Computed values

LiPd [R-3m] by DFT (PBEsol) -> bulk modulus K 92 GPa
NbTiN [Pmn21] by PET-OMAD-S (machine-learned potential) -> bulk modulus K 197 GPa
ScIn3O6 [R3] by DFT (LDA) -> bulk modulus K 185 GPa
β-tin nitride [P63/m] by DFT (LDA) -> bulk modulus K 130 GPa; vs measured: Sn3N4 (Fd-3m): bulk modulus 158 GPa (powder, high-pressure X-ray diffraction in argon)
alpha-quartz silica by MACE-MPA-0 (machine-learned potential) -> bulk modulus K 35 GPa; vs measured: bulk modulus 38 GPa (trigonal, polycrystal, 293 K)
Au2PdIn [Pmmm] by PET-OMat-S (machine-learned potential) -> bulk modulus K 123 GPa
MnFeCo3Pd3 [P4mm] by PET-OMat-S (machine-learned potential) -> bulk modulus K 142 GPa
In3PAs2 [P3m1] by PET-OMat-S (machine-learned potential) -> bulk modulus K 51 GPa